Simulation summary

hexagonal Rb2AgI3 in P-62m, no. 189 / r2SCAN / ΔEf -1.21 eV atom⁻¹
trigonal Li2ThAs2 in P-3m1, no. 164 / HSE06+D3 / ΔEf -1.19 eV atom⁻¹
PbSeO3 in R3m / r²SCAN+rVV10 / ΔEf -1.12 eV atom⁻¹; vs observed: PbSeO3 (monoclinic, P21/m): formation enthalpy -537.6 kJ/mol (298 K)
monoclinic Mg2Te3O8 in C2/c, no. 15 / HSE06 / ΔEf -1.61 eV atom⁻¹
Zn4TeS3 in I-42m, no spin / r2SCAN / ΔEf -0.84 eV atom⁻¹
trigonal strontium aluminosilicate in P-3, no. 147 / r2SCAN / ΔEf -3.26 eV atom⁻¹
tetragonal InAlF4 in I4/mcm, no. 140 / r2SCAN / ΔEf -3.17 eV atom⁻¹
trigonal calcium bismuthide in P-3m1, no. 164 / r2SCAN / ΔEf -1.04 eV atom⁻¹; vs observed: formation enthalpy -448 kJ/mol (La2O3 type (D5_2), 298 K)
trigonal Bi2GeTe4 in P-3m1, no. 164 / r²SCAN+rVV10 / ΔEf -0.18 eV atom⁻¹; vs observed: Bi2GeTe4 (alloy, R-3m): formation enthalpy -114 kJ/mol (quantitative DTA)
tetragonal Ru4SnB2 in I4/mcm, no. 140 / r2SCAN / ΔEf -0.04 eV atom⁻¹
monoclinic Rb2Zr2O5 in C2/m, no. 12 / r2SCAN / ΔEf -2.98 eV atom⁻¹
tetragonal ThSbN in I4/mmm, no. 139 / r2SCAN / ΔEf -1.47 eV atom⁻¹
tetragonal PdBiSb in I4/mmm, no. 139 / LDA / ΔEf -0.17 eV atom⁻¹
trigonal TaNbSe2Cl2 in P3m1, no. 156 / r²SCAN+D4 / ΔEf -1.26 eV atom⁻¹
orthorhombic barium monogermanide in Cmcm, no. 63 / r2SCAN / ΔEf -0.72 eV atom⁻¹
pyrostilpnite silver thioantimonite / r2SCAN / ΔEf -0.22 eV atom⁻¹; vs observed: Ag3SbS3 (R3c): formation enthalpy -141 kJ/mol (298 K, EMF)